| Crystal | Space group | Case | experiment | Method | Result |
|---|---|---|---|---|---|
| rock-salt TaC | Fm-3m | - | shear modulus 221 GPa, Young's modulus 560 GPa, C11 550 GPa (B1, single crystal, neutron data), C12 150 GPa (B1, single crystal, neutron data) | PBE | electronic DOS in a window of about ±0.2 eV centered on the Fermi energy 0.312 states/eV per atom; mean Fermi speed 9.693 10⁵ m/s; Voigt–Reuss–Hill shear modulus 227.2 GPa; Hill-averaged Young's modulus 554.1 GPa; single-crystal elastic constant C11 733.4 GPa; single-crystal elastic constant C12 127.3 GPa |
| Mo2NbCN2 | Pm | - | - | PBE | electronic DOS in a window of about ±0.2 eV centered on the Fermi energy 0.417 states/eV per atom |
| YNiC2 (yttrium nickel carbide) | Amm2 | cell parameters taken from LaNiC2 | - | PBEsol | electronic DOS in a window of about ±0.2 eV centered on the Fermi energy 0.328 states/eV per atom; mean Fermi speed 3.755 10⁵ m/s; direction-averaged Drude plasma frequency 3.176 eV; mean ρ0 × λ over crystal directions 19.92 10⁻¹⁶ Ω m² |
| Ge2SbGaTe5 | P3m1 | -0.8% biaxial strain parallel to (0001) | - | LDA | electronic DOS in a window of about ±0.2 eV centered on the Fermi energy 0.313 states/eV per atom; ΔE vs. the undeformed cell 0.922 meV atom⁻¹; average in-plane stress (σxx + σyy)/2 (tensile > 0) -0.631 GPa |
| Mo3CrCN3 | Pm | - | - | PBEsol | electronic DOS in a window of about ±0.2 eV centered on the Fermi energy 0.521 states/eV per atom |
| NiCuAl3 intermetallic | P-3m1 | - | - | revPBE | electronic DOS in a window of about ±0.2 eV centered on the Fermi energy 0.188 states/eV per atom |
| ZnTe (zinc telluride) | P63/mmc | cell parameters taken from MnTe | - | PBE | electronic DOS in a window of about ±0.2 eV centered on the Fermi energy 0.275 states/eV per atom; mean Fermi speed 5.026 10⁵ m/s |
| TaNbC2 (tantalum niobium carbide) | P4/mmm | - | - | RPBE | electronic DOS in a window of about ±0.2 eV centered on the Fermi energy 0.344 states/eV per atom; mean Fermi speed 8.456 10⁵ m/s; Voigt–Reuss–Hill shear modulus 195.3 GPa; Hill-averaged Young's modulus 483.3 GPa; single-crystal elastic constant C11 551.6 GPa; single-crystal elastic constant C12 218.8 GPa |
| 1T-IrTe2 | - | - | plasma energy 4.84 eV (roughly, in the basal plane, at 300 K, by optical reflectance, on a single crystal), plasma energy 4.84 eV (single crystal, in the basal plane, 300 K, reflectance) | PBE | electronic DOS in a window of about ±0.2 eV centered on the Fermi energy 0.613 states/eV per atom; mean Fermi speed 5.343 10⁵ m/s; direction-averaged Drude plasma frequency 4.747 eV; basal-plane Drude plasma energy ħω_p 5.187 eV; Drude ħω_p (c-axis component) 3.713 eV; mean ρ0 × λ over crystal directions 13.49 10⁻¹⁶ Ω m² |
| V3Pb intermetallic | P63/mmc | +1% (0001) biaxial strain, out-of-plane dimension fixed | - | LDA | electronic DOS in a window of about ±0.2 eV centered on the Fermi energy 1.410 states/eV per atom |
| B2 AlRu | Pm-3m | under 2 GPa pressure | - | SCAN | electronic DOS in a window of about ±0.2 eV centered on the Fermi energy 0.726 states/eV per atom; mean Fermi speed 6.067 10⁵ m/s |
| Y3Si2F | P-4m2 | - | - | PBEsol | electronic DOS in a window of about ±0.2 eV centered on the Fermi energy 0.774 states/eV per atom |